Computed values

| formula | symmetry | case | method | remark | result | experiment |
|---|---|---|---|---|---|---|
| AlGeP | No. 156 | - | PBEsol | without LO-TO splitting | highest Γ-point phonon frequency 433 1/cm | - |
| barium copper silver oxide Ba2Cu3AgO4 | No. 12 | external pressure of 4.5 GPa | LDA | - | calculated direct gap Eg,dir 1.572 eV | - |
| intermetallic V2Pd | No. 129 | external pressure of 4 GPa | HSE06 | - | calculated energy band gap 0.00 eV | - |
| Cd2Hg3Te5 | I-4m2 | - | SevenNet-l3i5 (machine-learned potential) | - | K0 34 GPa | - |
| ordered Cd0.5Hg0.5Te | No. 115 | 3/3 SL | TPSSh | - | calculated energy band gap 0.52 eV | - |
| In2NAs | No. 160 | - | HSE03 | - | N(E) within ~0.2 eV of EF 0.145 states/eV per atom | - |
| ordered Ga0.75Al0.25Sb | No. 38 | - | LDA | - | calculated energy band gap 0.28 eV | - |
| TeAsI | No. 156 | - | DSH | - | calculated energy band gap 1.40 eV | - |
| intermetallic Ir2AuZn3 | No. 65 | - | SCAN | doubtful: it includes the strain energy of another functional's geometry | ΔHf -0.19 eV atom⁻¹ | - |
| spinel CdIn2O4 | No. 227 | under biaxial strain of -1% in the (110) plane | PBEsol | - | atomic volume 13.7 A^3/atom | unstrained CdIn2O4 (Fd-3m): volume = 13.75 Å³/atom (diffraction) |
| hafnium tantalum nickel silicide HfTaNi4Si4 | No. 65 | - | HSE06 | - | K0 203 GPa | - |
| MgYIr2Ga2 | P-3m1 | -2% biaxial strain in the (0001) plane | r2SCAN | - | N(E) within ~0.2 eV of EF 0.276 states/eV per atom; energy difference ΔE with respect to the unstrained lattice 14.84 meV/atom; avg. in-plane stress (+ = tension) -6.881 GPa | - |
| YNaOS | R-3m | - | HSE06 | - | atomic volume 18.0 A^3/atom | - |
| MgNi2O3 | C2/m | - | PBEsol+SOC | - | net spin moment 0.00 μB per atom | - |
| magnesium zinc sulfide MgZn2S3 | No. 156 | - | M06-HF | - | calculated direct gap Eg,dir 8.494 eV | - |
| tantalum copper germanide TaCuGe2 | No. 123 | - | LDA+SOC | - | N(E) within ~0.2 eV of EF 0.520 states/eV per atom; mean Fermi velocity ⟨vF⟩ 5.352 10⁵ m/s | - |